PtSSe, sheet, -1.5% biaxial strain in its plane
functional: BLYP
VBM depth below vacuum: 5.65 eV

InTe, two-dimensional (2D) nanosheet, on the lattice of InSe
functional: RPBE
VBM depth below vacuum: 4.94 eV

Na4Br3Cl (Pm-3m), at 1.5 GPa
functional: DFT-PBEsol
lowest optical phonon frequency at Γ (imaginary shown as negative): 52.83 cm⁻¹
mean electronic dielectric constant ε∞: 2.905
n_avg (long-wavelength limit, mean over directions): 1.704
extraordinary minus ordinary refractive index: 0.000

Sb (Pm-3m)
functional: PET-MAD-S 1.6 (machine-learned potential)
modulus of rigidity (Hill average): 25.93 GPa
modulus of elasticity (Hill average): 66.85 GPa
C11: 128.4 GPa
C12: 15.02 GPa
C44: 14.42 GPa
expt.: Sb (rhombohedral, R-3m): Young's modulus 78 GPa; Sb (trigonal, R-3m): shear modulus 20 GPa

BiVBr₆, two-dimensional (2D) nanosheet
functional: DFT-PBEsol
magnetic moment per atom: 0.25 Bohr magnetons per atom

In₂Ga₂AlP₅ (R3m), -1.2% biaxial strain in the (0001) plane
functional: r²SCAN+rVV10
calculated band gap: 1.24 eV

zincite (ZnO)
functional: DFT (r2SCAN)
cell volume per atom: 11.9 Å³/atom
expt.: volume 11.90 Å³/atom (293 K, diffraction)

CaMg9Co2 (P6/mmm), +1.6% uniaxial strain along [1-100], other dimensions held
functional: DFT-PBEsol
N(E) within ~0.4 eV of EF: 0.724 states/eV per atom
E(ε) − E(0): 1.005 meV per atom
stress along the uniaxial loading direction (positive for tension): 0.900 GPa